- ZB InP, uniaxially strained by -2% along [111]: r2SCAN+rVV10 average electron effective mass 0.08 m₀; vs lab value: unstrained InP (F-43m): electron mass = 0.075 m_e (band edge)
- tetragonal FePt2Ni in P4/mmm, no. 123, under 4.5 GPa: EAM (force field) mean atomic volume 12.5 A^3/atom
- monoclinic Ga5AlP4As2 in Cm, no. 8, biaxial ε∥ = -4.5%, (100) plane: PET-OMat-S+D3(BJ) (machine-learned potential) mean atomic volume 20.0 A^3/atom
- monoclinic Ti3IrSi4 in Pm, no. 6, ε = -2.25% along [100], all other strain components zero: DFT-r2SCAN D(E) averaged from about 0.2 eV below to about 0.2 eV above EF 0.533 states/eV per atom, strain-induced change in total energy 7.320 meV atom⁻¹, uniaxial stress (+ tensile, − compressive) -7.337 GPa
- PbBrI, sheet: DFT-PBE (remark: doubtful) VBM depth below vacuum 6.87 eV
- ordered W0.5Mo0.5S2, 2D slab, isotropic in-plane strain of +2.25%: PET-OMAD-S (machine-learned potential) (remark: without LO-TO splitting) ω_max(Γ) 440 1/cm
- cubic perovskite BaRuO3 in Pm-3m: DFT-r2SCAN magnetic moment per atom 0.43 μB per atom; vs lab value: saturation moment per atom = 0.16 μB (3C cubic perovskite)
- rhombohedral FeVO3 in R3c, no. 161: SevenNet-l3i5 (machine-learned potential) mean atomic volume 10.5 A^3/atom
- orthorhombic Li2YTe2F in Cmmm, no. 65: DFT-PBEsol density ρ 3.993 g cm⁻³, average nearest-neighbour interatomic distance 2.600 angstrom, lattice parameter a 7.918 angstrom, cell length b 9.167 angstrom, lattice constant c 4.319 angstrom, average distance from the Li site to its 6 nearest neighbors 2.992 angstrom
- orthorhombic ordered Sr0.75Ca0.25Se in Cmmm, no. 65, biaxial ε∥ = -1.6%, (001) plane: PET-OMAD-S+D3(BJ) (machine-learned potential) mean atomic volume 26.9 A^3/atom
- 15R-ZnS in R3m, no. 160: r2SCAN+D3(BJ) total energy with respect to the P63mc structure (form 1) -0.29 meV atom⁻¹
- rhombohedral Sc2InGaO6 in R3, no. 146, ε = +3% along [1-100], all other strain components zero: DFT (LDA) average electron effective mass 0.42 m₀
- trigonal CuZnO2 in P3m1, no. 156: DFT-PBEsol ΔHf -0.96 eV/atom
- hexagonal NbWTe4 in P-6m2, no. 187, uniaxially strained by +2% along [1-100]: DFT-PBE D(E) averaged from about 0.2 eV below to about 0.2 eV above EF 0.552 states/eV per atom
- rhombohedral ScInGaAlS6 in R3, no. 146: PBE0 calculated band gap 3.24 eV
- orthorhombic TaMo in Cmmm, no. 65: DFT-PBEsol calculated band gap 0.00 eV